Calculated properties

crystal, symmetry, system, experiment, method, bulk modulus [GPa]
NiCs₃O₂, P4₂/mnm, -, -, SevenNet-0 (machine-learned potential), 18
Ga₂LiPSe₂, I4̄m2, -, -, PET-OMAD-S (machine-learned potential), 48
CrTa₂, I4/mmm, -, -, HSE12, 217
NiMo5, Cmmm, -, -, DFT-r2SCAN, 251
HgMg₃S₃Se, Amm2, -, -, DFT-r2SCAN, 57
LaLiCu2Ni2, P-3m1, -, -, PET-OMat-S (machine-learned potential), 77
LaZn2Si2N, P4/mmm, -, -, MACE-MPA-0 (machine-learned potential), 111
Cd₃HgS₃Te, R3m, -, -, SOGGA, 56
PtCoLaSi₂, P4/nmm, in the LaIrPtSi₂ lattice, -, DFT-PBEsol, 120
AlLiSe₂, I4̄2d, -, -, MACE-MPA-0 (machine-learned potential), 35
V₉Se₈, P1, -, -, PET-OMAD-S (machine-learned potential), 99
Mg₅CdS₅Se, P3m1, -, -, DFT-r2SCAN, 59
VTiO₄, Pmn2₁, in the VWO₄ lattice, -, DFT-PBEsol, 100
alpha-cristobalite SiO₂, -, -, "bulk modulus = 11.5 GPa (single crystal, X-ray diffraction under pressure)", DFT-r2SCAN, 15
delta-Pd2Al3, P-3m1, -, -, DFT-HSE06, 139
Ga₂AlAs₂Bi, P3m1, in the Ga₂AlAs₂Sb lattice, -, DFT-PBEsol, 66
Ga₄NiCo₂Ir, R3̄m, -, -, DFT-PBEsol, 199
PbLa₂SrO₆, R3̄, -, -, SevenNet-l3i5 (machine-learned potential), 72
Zr₂TaC, Cmmm, in the TaTi₂C lattice, -, PET-OMat-S (machine-learned potential), 271
TmCsO₂, R3̄m, -, -, DFT-PBEsol, 84
Al₅N₄P, I4̄m2, -, -, MACE-MPA-0 (machine-learned potential), 163
NiPdK₂H₆, P3̄m1, -, -, DFT-r2SCAN, 30
LaCa₂AsO₆, P2₁/c, -, -, MACE-MPA-0 (machine-learned potential), 127
AuCd-type PtNb, -, -, -, DFT-r2SCAN, 248
C₅H₄Cl₂OS₂, C2/c, -, -, HSE06+D3(BJ), 11
AlHgSbS, R3m, -, -, PET-OMat-S (machine-learned potential), 43
CsIF, I4/mmm, -, -, DFT-r2SCAN, 19
TiRu₄W₃, I4/mmm, in the Nb₃Ru₄Ti lattice, -, DFT-r2SCAN, 240
CdPt₆Sc, P4/mmm, in the ScPt₆Zn lattice, -, DFT-PBEsol, 275
Zn₃Be₂SSe₄, R3m, -, -, MACE-MPA-0 (machine-learned potential), 65
AlRhRu₂, P4/mmm, -, -, DFT-r2SCAN, 256
LiAg2PS4, I-42m, -, -, PET-OMat-S (machine-learned potential), 43